Computed values

crystal; space group; system; theory; remark; result; expt.
Al1 In4 N5; C2/m; -; PBE+D3(BJ); doubtful; hole mass (harmonic mean over directions) 0.521 m_e; -
monoclinic gallium monotelluride; -; -; DFT-LDA; -; hole mass (harmonic mean over directions) 0.296 m_e; hole mass 0.6 m_e (single crystal, density-of-states mass from a fit to Hall data)
YSc4AlN6; Pm; -; GGA-PBE; doubtful: the gap is so narrow that the bands may be inverted; hole mass (harmonic mean over directions) 0.414 m_e; -
WMoS3Se; Cm; sheet, 1 layer; r²SCAN+D3(BJ); doubtful; hole mass (harmonic mean over directions) 0.489 m_e; -
Al1 Ga1 P1 Sb1; R3m; -; GGA-PBE; doubtful: the gap is so narrow that the bands may be inverted; hole mass (harmonic mean over directions) 0.132 m_e; -
S4 Sn1 Zr1; Imma; -; TPSS; -; hole mass (harmonic mean over directions) 0.627 m_e; -
H4 K2 Na2 S1 Se3; Cm; -; GGA-PBE; -; "hole mass (harmonic mean over directions) 0.900 m_e; energy of mixing from KNaH2S2 and KNaH2Se2 in the Pm structure -1.117 meV/atom"; -
GeSb2Se2Te2; R3m; -; DFT-LDA; doubtful: the gap is so narrow that the bands may be inverted; hole mass (harmonic mean over directions) 0.200 m_e; -